Computed values

With DFT (PBEsol), we obtain for Zn3Mg2S4Se in No. 44 a lowest q = 0 optical phonon frequency ν_opt (minus sign if imaginary) of 47.48 cm-1.
Calculations on TaGaO4 in No. 60 with DFT (r2SCAN) yield a volume of 10.5 Å³/atom.
With SevenNet-l3i5 (machine-learned potential), we obtain for a neutral vacancy on the Au sublattice in Au2Rb4O in No. 12 (35-atom host supercell, chemical potentials taken from the elemental phases) a defect formation energy of 0.31 eV.
With hybrid DFT (HSE06), we obtain for a Si substitutional on P (site 4 of 4) in Al3In3P4As2 in No. 156 (substitution level 1/12) (remark: doubtful: it includes the strain energy of another functional's geometry) a ΔE_sub of 2.34 eV.
With AM05, we obtain for a (100) slab of AlZn2Sc2 in No. 127 (13.4 Å thick layer) a work function φ of 2.60 eV.
With hybrid DFT (HSE06), we obtain for the (0001) surface of 9R Li in R-3m (5.0 Å film) a density of states N(E) averaged over approximately EF ± 0.2 eV of 0.448 states/eV per atom.
Calculations on a neutral Cl interstitial in NaMnCl3 in R-3 (30-atom cell, from the pure elements) with PET-OMat-S (machine-learned potential) yield a defect formation energy of 0.18 eV.
Calculations on a Zn substitutional on Pt (site 1 of 2) in Pt4Cr in No. 12 (substitution level 1/24) with DFT (r2SCAN) yield a density of states N(E) averaged over approximately EF ± 0.4 eV of 1.019 states/eV per atom, a spin polarization near EF of 0.37 %, a M_tot per cell of 0.516 Bohr magnetons and a largest local magnetic moment (spin contribution) of 3.174 Bohr magnetons.
Calculations on a (111) slab of Ti3Te in No. 221 (14.1 Å thick layer) with hybrid DFT (HSE06) yield a calculated band gap of 0.00 eV.
Calculations on W3MoS4Se4 in No. 6 with rev-vdW-DF2 yield an E_form of -0.79 eV atom⁻¹.
Calculations on AuAg5La2Ca in No. 38 with DFT (r2SCAN) yield an E_form of -0.38 eV atom⁻¹.
With hybrid DFT (HSE06), we obtain for a (11-20) slab of CoRu2 in No. 187 (7.9 Å thick layer) a total magnetic moment per atom of 1.20 μB/atom.
Calculations on a (100) slab of AlCo2YC in No. 63 (3.8 Å thick layer) with DFT (LDA) (remark: doubtful: it includes the strain energy of another functional's geometry) yield a surface energy γ of 2.19 J m-2.
With GAM, we obtain for V3TiO8 in No. 71 a calculated band gap of 0.00 eV.
With DFT (PBEsol), we obtain for a (110) slab of CoFe4Zr5 in No. 123 (8.8 Å thick layer) a density of states N(E) averaged over approximately EF ± 0.2 eV of 0.944 states/eV per atom and a largest local magnetic moment (spin contribution) of 1.048 Bohr magnetons.
With DFT (LDA), we obtain for As substituting for Te (site 4 of 5) in Ge6STe5 in P1 (1 in 10) (remark: doubtful: it includes the strain energy of another functional's geometry) a ΔE_sub of 0.51 eV.
When FeSbS (P21/c) is measured, the volume is 16.59 Å³/atom (diffraction). With DFT (r2SCAN), we obtain for FeSbS in P21/c a volume of 16.4 Å³/atom.
With r2SCAN+rVV10, we obtain for a neutral vacancy on the Te sublattice (site 3 of 3) in W3NbSe5Te3 in No. 8 (24-site supercell) a density of states N(E) averaged over approximately EF ± 0.4 eV of 0.356 states/eV per atom.
Calculations on a (110) slab of NbTiC2 in No. 123 (8.8 Å thick layer) with optB88-vdW yield a density of states N(E) averaged over approximately EF ± 0.2 eV of 0.260 states/eV per atom.
With TM, we obtain for PbSnLi4S4Se2 in No. 8 (remark: doubtful: it includes the strain energy of another functional's geometry) a mixing energy relative to Li2SnS2Se and Li2PbS2Se in the Cmc21 structure of -0.910 meV/atom.
With vdW-DF2, we obtain for a Li substitutional on Cd in Cd2RbCsSb2 in No. 99 (substitution level 1/8) a density of states N(E) averaged over approximately EF ± 0.4 eV of 0.299 states/eV per atom.
With DFT (r2SCAN), we obtain for VTiO4 in No. 51 a cell length a of 3.818 angstrom, a b-axis length of 3.649 angstrom, a length of lattice vector c of 9.626 angstrom, a density of 4.032 g/cm³, an average nearest-neighbor distance of 1.885 angstrom and a min. internuclear distance of 1.863 angstrom.
Calculations on V9Te8 in No. 1 with MACE-MPA-0 (machine-learned potential) yield a volume of 21.1 Å³/atom.
With HISS, we obtain for a Ge substitutional on C (site 2 of 3) in NbSi4C5 in No. 119 (substitution level 1/25) a density of states N(E) averaged over approximately EF ± 0.4 eV of 0.223 states/eV per atom.
With r2SCAN+SOC, we obtain for a neutral vacancy on the Au sublattice (12-fold site) in Au6Mg in No. 123 (28-atom supercell, Mg-rich conditions) (remark: doubtful: it includes the strain energy of another functional's geometry) a defect formation energy of 0.20 eV.
Calculations on Al2Sc6CO in No. 225 with r2SCAN+D3(BJ)+SOC yield a density of states N(E) averaged over approximately EF ± 0.4 eV of 0.446 states/eV per atom.
Calculations on NiScSi in No. 74 with AM05 yield a density of states N(E) averaged over approximately EF ± 0.4 eV of 0.703 states/eV per atom.
Calculations on a (001) slab of NaCl-type NpSb (12.2 Å thick layer) with PBEsol+D3(BJ)-ATM yield a density of states N(E) averaged over approximately EF ± 0.2 eV of 3.987 states/eV per atom, a spin polarization near EF of 96.49 % and a largest local magnetic moment (spin contribution) of 3.648 Bohr magnetons.
Calculations on a (110) slab of MnCrV2 in No. 225 (8.1 Å thick layer) with DFT (r2SCAN) yield a work function φ of 4.85 eV.
With PET-OMat-S (machine-learned potential), we obtain for a Si substitutional on Ge in Ba5Ge2Bi in No. 69 (substitution level 1/8) a ΔE_sub of 0.49 eV.
Calculations on a neutral vacancy on the La sublattice (14-fold site) in La3GeN in No. 12 (30-site supercell) with hybrid DFT (HSE06) yield a density of states N(E) averaged over approximately EF ± 0.4 eV of 0.560 states/eV per atom.
With DFT (r2SCAN), we obtain for Br substituting for Te (site 1 of 2) in Cd2Hg2SeTe3 in Pmm2 (1 in 12) a cell length a of 4.570 angstrom, a b-axis length of 9.188 angstrom, a length of lattice vector c of 6.494 angstrom, an average distance from the impurity site to the 4 nearest atoms of 3.063 angstrom and a ΔV_atom/V_atom of 1.106 %.